Calculated properties

Crystal  Symmetry  Case  measured  Method  Remark  Theoretical E_g [eV]
Li₂K₂SSe  P4mm  -  -  DFT (r2SCAN)  -  3.4
CuGeF₆  P-1  -  -  evGW@r2SCAN  -  9.3
tetragonal double perovskite TaYBa₂O₆  -  -  TaYBa2O6 (Fm-3m): band gap = 4.6 eV (powder, diffuse reflectance)  hybrid DFT (HSE06)  -  5.1
Ag₂CuCa₃  P4/mmm  -  -  BLYP  -  0.0
In2Ge2Ga2Te3Se3  Amm2  -  -  hybrid DFT (HSE06)  -  0.0
Zn₂Pt₃Sb  P-3m1  -  -  hybrid DFT (HSE06)  doubtful: it relaxed to a cell whose proportions differ from the given one's by over 8%  0.0
ZnSrS₂O₈  P-3m1  -  -  hybrid DFT (HSE06)  -  7.0
NbCuAg₂Te₄  P-42m  -  -  B1WC  -  1.7
Ga₂TeSe  P4mm  -  GaTe0.5Se0.5 (alloy, monoclinic, C2/m): band gap = 1.8 eV (nanostructure, photoluminescence)  hybrid DFT (HSE06)  -  0.0
RbGeH₃  R3m  lattice parameters set to CsGeH₃ values  -  hybrid DFT (HSE06)  -  2.7
GaNiF₆  R-3  -  -  hybrid DFT (HSE06)  doubtful: a missing or small moment may come from starting with too little spin, or none  1.9
SrBaRbO₆I  R3  lattice parameters set to CsBaSrO₆I values  -  hybrid DFT (HSE06)  -  4.0